r2SCAN meta-GGA gives KGdO2 [R-3m] a formation energy of -2.92 eV per atom.
r2SCAN+rVV10 predicts that IrSBr$_5$ [C2] has a formation energy of -0.21 eV per atom.
DFT (PBE) gives Ti$_2$TaOs$_2$Ir [P-3m1] a formation energy of -0.55 eV per atom.
DFT (PBEsol) gives ScTa$_2$C$_3$ [I4/mmm] a formation energy of -0.74 eV per atom.
r2SCAN meta-GGA predicts that Sr2CuRuO6 [Cm] has a formation energy of -1.90 eV per atom.
r2SCAN meta-GGA gives Ti6Sn2N [P-3m1] a formation energy of -0.76 eV per atom.
r2SCAN meta-GGA gives calcium chloride [R-3m] a formation energy of -2.72 eV per atom. Experiment gives CaCl2 (Pnnm) a formation enthalpy of -795.4 kJ/mol (quoted from a thermochemical compilation).
r2SCAN+rVV10 predicts that CmBO$_3$ [P2$_1$/m] has a formation energy of -3.21 eV per atom.
DFT (PBE) predicts that Hf3NiB2 [Amm2] has a formation energy of -0.58 eV per atom.
r2SCAN meta-GGA predicts that CsRbO [Pnma] has a formation energy of -1.05 eV per atom.
r2SCAN+rVV10 gives BaHgTe$_2$ [Pnma] a formation energy of -1.13 eV per atom.
r2SCAN meta-GGA gives FeGa$_2$ [Fmmm] a formation energy of 0.01 eV per atom.
r2SCAN meta-GGA gives BaLa2CoS5 [I4/mcm] a formation energy of -2.08 eV per atom.
r2SCAN+rVV10 gives PdReCl6 [R-3] a formation energy of -0.73 eV per atom.
r2SCAN meta-GGA gives 1T-Lu$_2$CCl$_2$ [P-3m1] a formation energy of -1.82 eV per atom.
r2SCAN meta-GGA predicts that CuThCl$_6$ [C2] has a formation energy of -1.78 eV per atom.
DFT (PBE) predicts that NaGd$_2$CuS$_4$ [R3m] has a formation energy of -1.61 eV per atom.
r2SCAN meta-GGA gives NaLi$_2$AgTa$_4$O$_{12}$ [Immm] a formation energy of -2.72 eV per atom.
r2SCAN+D4 gives Bi3Sb [Cmc21] (no spin) a formation energy of 0.03 eV per atom.
r2SCAN+U gives CoMnFeO$_4$ [P4$_1$22] a formation energy of -1.70 eV per atom.
r2SCAN meta-GGA gives NbCoRuBe [F-43m] a formation energy of -0.24 eV per atom.
r2SCAN+U predicts that NiFeReO6 [P-421m] has a formation energy of -1.63 eV per atom.
r2SCAN meta-GGA predicts that Na$_3$TcO$_4$ [Pmn2$_1$] has a formation energy of -1.75 eV per atom.
r2SCAN meta-GGA predicts that HfNi$_2$ZnSb$_2$ [R3m] has a formation energy of -0.48 eV per atom.